crystal & symmetry & case & functional & remark & calculated energy band gap [eV] & observed \\
\hline
MgO & #225 & biaxially strained by -1.2% in the (111) plane & HSE06@PBE & - & 6.41 & unstrained MgO (magnesia, Fm-3m): band gap = 7.8 eV \\
AgNbO3 & #161 & - & DFT-PBE & - & 1.80 & AgNbO3 (phase not stated): band gap = 2.9 eV \\
Li3N & P6/mmm & - & DFT (LDA) & - & 1.19 & band gap = 2.2 eV (300 K) \\
SrZnO2 & #62 & - & PBE0@PBE & - & 4.64 & SrZnO2 (Pnma): band gap = 3.95 eV (nanostructure, optical absorption edge) \\
SiGeO4 & #216 & - & DFT (r2SCAN) & - & 5.06 & - \\
CsKHCl & #99 & -1.2% [001] uniaxial strain & DFT (LDA) & - & 2.58 & - \\
YScAl2O6 & #121 & - & DFT-PBE & - & 3.04 & - \\
TlLaAsCl & R3m & - & PBE0@PBE & - & 3.17 & - \\
rhombohedral Bi2Se3 & #166 & at a pressure of 3 GPa & PBE+D3 & doubtful: the gap is so narrow that the bands may be crossed or inverted & 0.11 & Bi2Se3 (tetradymite, R-3m) at ambient pressure: band gap = 0.27 eV (298 K) \\
In3AlP3As & #39 & +0.5% [010] uniaxial strain & PBE+D3 & - & 0.94 & - \\
PHF2 & #19 & +2% biaxial strain in (001), no Poisson relaxation & PBE0@PBE & - & 5.11 & - \\
tetragonal HfO2 & - & - & HSE06@PBE & - & 6.41 & HfO2 (amorphous): band gap = 5.7 eV (electron energy loss spectroscopy) \\
PbHfO2S & #123 & at a pressure of 2.5 GPa & DFT-PBE & - & 1.46 & - \\
8H-ZnS & - & -1.5% [0001] uniaxial strain & DFT-PBE & - & 2.03 & unstrained ZnS (8H, P63mc): band gap = 3.83 eV \\
GeSnC2 & R3m & - & r2SCAN+rVV10 & - & 0.00 & - \\
LiGaF4 & P-43m & - & HSE06@PBE & - & 7.96 & - \\